Simulation summary

[r2SCAN] rocksalt WC: root mean square Fermi velocity = 8.76 10⁵ m/s, a-axis plasma energy ħω_p = 9.63 eV, ωp,b = 9.63 eV, plasma frequency along the c axis = 9.63 eV
[r2SCAN] ZnTiGe [#63] (remark: the magnetic order is undecided): largest site-resolved magnetic moment = 0.23 μ_B, magnetic polarization J = 0.08 T, absolute spin polarisation at the Fermi level = 19 %, FM stabilisation energy against the most favourable competing order = 3 meV per magnetic atom
[r2SCAN] CoNi3Be4 [Im-3m], spin-orbit: if heavy: r2SCAN resistivity of a square wire of width 8 nm at 300 K, including any spin-orbit correction = 28.2 uOhm cm
[r2SCAN] Mg2SrSb2 [#164]: mass density = 4.15 g/cc, E_hull (compound itself excluded from the hull) = -119 meV atom⁻¹, cohesive energy per atom = 3.00 eV per atom; vs lab value: density 4.2 g/cm³ (Al2CaSi2 type, X-ray density)
[HSE06] CaHgO2 [R-3m]: calculated direct band gap = 4.25 eV
[r2SCAN, from the optical spectrum] Au8Mg6La3Ca3LiTe6 [#129], wavelength: 633, thickness: 10: free-carrier plasma frequency ωp = 4.04 eV
[r2SCAN with independent particles and G0W0's gap, at long wavelengths] Sn23O44 [C2/m]: long-wavelength birefringence in the independent-particle approximation = 0.115, static refractive index in the independent-particle approximation = 1.97
[r2SCAN+rVV10] Ca2(O2)F2 [P21/m], (111) surface: surface energy γ = 0.9 J/m²
[r2SCAN, of the electrons alone, at long wavelengths] Bi2O3 [#205]: RI = 2.285, optical anisotropy Δn = 0.000; vs lab value: Bi2O3 (monoclinic, P21/c): refractive index 2.45 (at 589 nm, only one index listed)
[r2SCAN] SnCdCuCs4As [#11]: mass density = 4.52 g/cc, cohesive energy per atom = 2.07 eV per atom
[r2SCAN] Sr2HfO4 [P42/ncm]: optical dielectric constant = 3.76, frequency of the lowest Γ-point optical mode = 44 cm^-1, frequency of the highest optical mode at the Γ point (LO–TO splitting included) = 822 cm^-1, average polar-mode frequency ⟨ω⟩ = 193 cm^-1
[r2SCAN] Tc4MoSi3(110) surface [#63]: electron work function = 4.9 eV
[r2SCAN] MoCoB [Pnma]: elastic shear modulus = 195 GPa, Young's modulus E = 489 GPa
[r2SCANh] In2Si2O7 [#62]: net magnetic moment μ = 0.0 μB/atom
[r2SCAN] Sr6ScAlB6O18 [#148]: formation energy per atom = -3.1 eV per atom
[PBEsol] TaHf2AlO8 [#121]: volume = 10 Å3/atom
[a thermal average over PBEsol's bands (fitted to HSE06's, with spin-orbit coupling)] AlIn3Li4Ge4 [#215], carriers: holes: HSE06 hole conductivity mass m*_cond = 0.310 m₀
[PBEsol] TiPdSn [P-4m2]: elastic shear modulus = 49 GPa, Young's modulus E = 130 GPa
[r2SCAN] Mg23Sr6Li [#225]: net magnetic moment μ = 0.0 μB/atom
[r2SCAN] NbHf6N7 [#148]: ρ(300 K) for 8 nm × 8 nm wire from r2SCAN = 48.5 uOhm cm
[r2SCAN] NbAgO3 [#161]: elastic shear modulus = 35 GPa, Young's modulus E = 97 GPa
[r2SCAN] Ac2Si2O7 [#62], temperature: 300: κph ∥ c (300 K, BTE, r2SCAN) = 0.72 W/m-K
[r2SCAN] Ga2In4Sr3As6(001) surface [#10]: surface energy γ = 0.5 J/m²
[the bands' velocities (r2SCAN, with PBEsol's spin-orbit correction)] In2HgTe2 [#11]: Drude plasma energy at the r2SCAN level, with any correction for the spin-orbit interaction = 4.04 eV
[r2SCAN] Al2Ga2GeO8 [#12]: elastic shear modulus = 98 GPa, Young's modulus E = 249 GPa
[r2SCAN+rVV10] Tl2SnS3 [Pnma]: volume = 28 Å3/atom; vs lab value: Tl2SnS3 (C2/m): volume 27.15 Å³/atom (diffraction)
[HSE06] MoCr3O6 [#146]: calculated direct band gap = 3.08 eV
[r2SCAN] Ca3SrSi8 [#164]: mass density = 2.73 g/cc, E_hull (compound itself excluded from the hull) = 18 meV atom⁻¹, cohesive energy per atom = 4.19 eV per atom, DOS(EF) = 0.16 per eV per atom
[r2SCAN] Ru4Hf3Er(100) surface [#229]: surface energy γ = 2.5 J/m²
[r2SCAN] Sr2Rh [I4/mcm], (100) surface: surface energy γ = 0.3 J/m²
[G0W0@r2SCAN (with r2SCAN's spin-orbit coupling added)] Na4CdP2 [R-3m]: calculated lowest direct G₀W₀ quasiparticle gap including SOC = 2.10 eV, calculated minimum direct gap minus fundamental gap from G0W0 with spin-orbit coupling = 0.16 eV
[HSE06] Mo2WSnO8 [#8]: calculated direct band gap = 2.25 eV